Q: What does GW (G₀W₀@PBE) give for ScAs (No. 216)?
A: The computed smallest direct gap is 2.415 eV.

Q: What does PBE give for AlH3 (R-3c) (at 4.5 GPa)?
A: The lattice constant a is 4.249 Å, the lattice constant c is 11.64 Å, the density is 1.643 g/cm³, the mean distance to the nearest neighbour is 1.704 Å, the shortest distance from Al to its first shell of neighbours is 1.704 Å and the longest distance from Al to its first shell of neighbours is 1.704 Å.
When AlH3 (R-3c) at ambient pressure is measured, a = 4.449, c = 11.804 Å (powder) and the density is 1.42 g/cm³.

Task: estimate the PBE result for HfSi2O6 (No. 21) (uniaxial ε_[010] = +2%, ε_⊥ = 0).
Answer: mean electron mass 0.61 m_e

Q: What does PBE give for perovskite-type Mn4C (-2% isotropic strain within the (111) plane) (remark: doubtful)?
A: The volume is 10.5 Å³/atom.

Q: What does PBEsol give for ordered AlP0.5As0.5 (No. 31) ((001) plane strained biaxially by +1.6%, remaining dimensions unchanged)?
A: The static permittivity is 11.4.

Q: What does PBE+U give for SrV3O6 (No. 160)?
A: The computed gap between filled and empty bands at the mesh's k-points, which can be wider than the band gap (0 if under 0.1 eV) is 0.00 eV.

Q: What does PBE give for RbAgCl2 (No. 164)?
A: The computed band gap is 2.56 eV.

Q: What does PBEsol give for Mn2PCl (No. 8) (+2.4% isotropic strain within the (001) plane)?
A: The net moment is 0.00 μB/atom.

Q: What does PBE give for a sheet of TiOCl?
A: The density of states within about 0.2 eV of the Fermi level is 0.554 states/eV per atom.

Task: estimate the HSE06@PBE result for Cd4Zn2SSe5 (No. 156) (-1% isotropic strain within the (0001) plane).
Answer: computed smallest direct gap 1.470 eV

Task: estimate the PET-OMat-S (machine-learned potential) result for MoRuN2 (No. 194).
Answer: bulk modulus 285 GPa

Q: What does MACE-MPA-0 (machine-learned potential) give for ScRuPd (No. 74)?
A: The bulk modulus is 145 GPa.

Task: estimate the r²SCAN result for a sheet of W3S4Se2 (remark: doubtful).
Answer: ionization energy 5.40 eV

Q: What does PET-OMat-S (machine-learned potential) give for CaCdFe4O8 (No. 160) (remark: without LO-TO splitting)?
A: The top optical phonon is 642 cm-1.

Q: What does PBE give for La2CuVO6 (No. 123) (remark: doubtful: it includes the strain energy of another functional's geometry)?
A: The energy of formation is -2.59 eV/atom.

Task: estimate the SevenNet-0 (machine-learned potential) result for Ti3Nb2N5 (No. 166).
Answer: energy of formation -1.45 eV/atom

Task: estimate the PBE+D3(BJ) result for InGa2Sb3 (P63mc).
Answer: volume 31.3 Å³/atom

Task: estimate the PBEsol result for Y2O3 (P-4m2).
Answer: volume 15.3 Å³/atom
Measurements on Y2O3 (Ia-3) find a volume of 14.81 Å³/atom (diffraction).

Task: estimate the LDA result for Ru6CN2 (No. 149) (cell parameters taken from Ta6CN2).
Answer: density of states within about 0.2 eV of the Fermi level 1.281 states/eV per atom

Task: estimate the HSE06@PBE result for ordered Ge0.5Si0.5O2 (No. 173).
Answer: computed smallest direct gap 6.384 eV

Task: estimate the rev-vdW-DF2 result for W2MoReS8 (No. 187) (at 0.5 GPa).
Answer: density of states within about 0.4 eV of the Fermi level 0.298 states/eV per atom

Task: estimate the PBE result for SrTaSbO6 (No. 216) (remark: doubtful).
Answer: hole mass (harmonic mean over directions) 1.548 m_e

Q: What does PBEsol give for wurtzite LiF (P63mc) (remark: without LO-TO splitting)?
A: The top optical phonon is 531 cm-1.
Measurements on LiF (Fm-3m) find a highest zone-centre phonon of 305.2 cm⁻¹.

Q: What does PBEsol give for SrTiGeO5 (No. 14) (-1.2% isotropic strain within the (001) plane)?
A: The volume is 12.5 Å³/atom.
Experiment gives unstrained SrTiGeO5 (P21/c) a volume of 12.75 Å³/atom (diffraction).